{"formula": "CdZnSn2O6", "sg": "R3", "case": "-0.5% uniaxial strain along [11-20]", "xc": "DFT (PBEsol)", "volume [Å³/atom]": 12.1}
{"formula": "Ge5Si7", "sg": "Cm", "case": "(001) biaxial strain, ε = +0.5%", "xc": "DFT (PBEsol)", "volume [Å³/atom]": 21.4}
{"formula": "cryolite-type Na3ScF6", "xc": "DFT (PBE)", "volume [Å³/atom]": 13.8, "experiment": "volume 13.20 Å³/atom (diffraction)"}
{"formula": "CuPt", "sg": "P4/mmm", "case": "at 3 gigapascals", "xc": "DFT (PBE)", "volume [Å³/atom]": 13.7}
{"formula": "RhCu2Al3", "sg": "Fmm2", "case": "at 5 GPa", "xc": "r2SCAN meta-GGA", "volume [Å³/atom]": 13.3}
{"formula": "CaTaNb2O6", "sg": "Amm2", "xc": "SevenNet-l3i5 (machine-learned potential)", "volume [Å³/atom]": 12.9}
{"formula": "TiWO5", "sg": "I4mm", "case": "at 12 gigapascals", "xc": "DFT (PBEsol)", "volume [Å³/atom]": 15.7}
{"formula": "ordered In0.5Ga0.5S", "sg": "P-6m2", "case": "ε_[0001] = -3%, uniaxial", "xc": "SevenNet-l3i5+D3(BJ) (machine-learned potential)", "volume [Å³/atom]": 23.6}